[r2SCAN+D3(BJ)] MgTe in Pmmn: calculated minimum direct band gap = 3.101 eV [measured: MgTe (F-43m): band gap = 3.5 eV (quoted in the Experimental column of Table 1)]
[rev-vdW-DF2] CdAl₂Se₄ in P4̄2m: calculated minimum direct band gap = 1.680 eV [measured: CdAl2Se4 (I-4): band gap = 3.08 eV (13 K, optical energy gap)]
[DFT-HSE06] Rb2AuCl in R3m: calculated minimum direct band gap = 3.441 eV
[HSE06+D3(BJ)] WMo₂S₂Se₄ in Cm, uniaxial [010] strain of +2.4%, laterally clamped: calculated minimum direct band gap = 1.837 eV
[TASK] Pt2P3N in P21, -4.5% uniaxial strain along [010], other dimensions held: calculated minimum direct band gap = 1.054 eV
[DFT-HSE06] normal spinel MgAl₂O₄, (110) in-plane biaxial strain of -2%: calculated minimum direct band gap = 7.340 eV
[DFT (LDA)] K₂GeH₆ in Fm3̄m: calculated minimum direct band gap = 1.093 eV
[DFT-HSE06] AgCuSc₂Se₄ in I4̄2m, uniaxially strained by -0.75% along [001]: calculated minimum direct band gap = 2.359 eV
[Hartree-Fock+SOC] LaOBr in P4/nmm: calculated minimum direct band gap = 12.31 eV [measured: optical gap = 5.35 eV (powder, diffuse reflectance edge)]
[MGGAC] AgInAt₄ in I4̄: calculated minimum direct band gap = 2.272 eV
[LAK] SC16 GaAs in Pa-3 (remark: doubtful: the gap is so narrow that the bands may be crossed or inverted): calculated minimum direct band gap = 0.061 eV [measured: GaAs (sphalerite, F-43m): band gap = 1.42 eV (298 K)]
[TPSSh] Sc2Ga3N5 in Imm2: calculated minimum direct band gap = 3.239 eV
[HISS] ordered GaP₀.₆As₀.₄ in Imm2, keeping the In₅P₃As₂ lattice: calculated minimum direct band gap = 0.506 eV [measured: GaP0.6As0.4 (alloy, F-43m): smallest direct gap = 2.16 eV (polycrystal, 1e+17 carriers per cm³, 300 K, electroreflectance)]
[OFR2] Mg₅ZnO₆ in R32, (0001) in-plane biaxial strain of +1%: calculated minimum direct band gap = 2.758 eV
[DFT-r2SCAN] Ca₂AlNO₂ in Cmc2₁: calculated minimum direct band gap = 2.890 eV
[DD-r2SCANH] Ba3Lu4O9 in R3, -0.75% uniaxial strain along [1-100]: calculated minimum direct band gap = 6.070 eV [measured: unstrained Ba3Lu4O9 (R3): band gap = 5.64 eV (powder, diffuse reflectance)]
[r2SCANh] wurtzite AlN in P63mc, +3% shear strain between [1-100] and [11-20]: calculated minimum direct band gap = 5.639 eV [measured: unstrained AlN (hexagonal, P63mc): band gap = 5.9 eV (293 K)]
[TASK] Cs2Na2SeTe in P4mm: calculated minimum direct band gap = 4.533 eV
[HISS] ordered GaAs₀.₆Sb₀.₄ in R3m: calculated minimum direct band gap = 0.624 eV [measured: GaAs0.6Sb0.4 (alloy, F-43m): band gap = 0.95 eV (298 K, E0 transition; flash-evaporated films and bulk samples, optical measurement)]
[evGW@r2SCAN] La₂NbAsO₈ in I4̄m2, (100) in-plane biaxial strain of -1%: calculated minimum direct band gap = 7.934 eV
[RS-DDH] AlAs, sheared by +4.5% between the [001] and [110] axes: calculated minimum direct band gap = 2.538 eV [measured: unstrained AlAs (zincblende, F-43m): smallest direct gap = 2.95 eV (300 K)]
[GW (G0W0 from HSE06)] LiGaSeS in I2₁2₁2₁, +1.5% (001) biaxial strain, out-of-plane dimension fixed: calculated minimum direct band gap = 4.368 eV
[DD-RSH-CAM] Ba₂HfSe₄ in I4/mmm, (001) in-plane biaxial strain of +0.5%: calculated minimum direct band gap = 1.610 eV
[DD-RSH-CAM] Cu2ZnCdV2O8 in C2/m, +3% biaxial strain in the (001) plane: calculated minimum direct band gap = 3.988 eV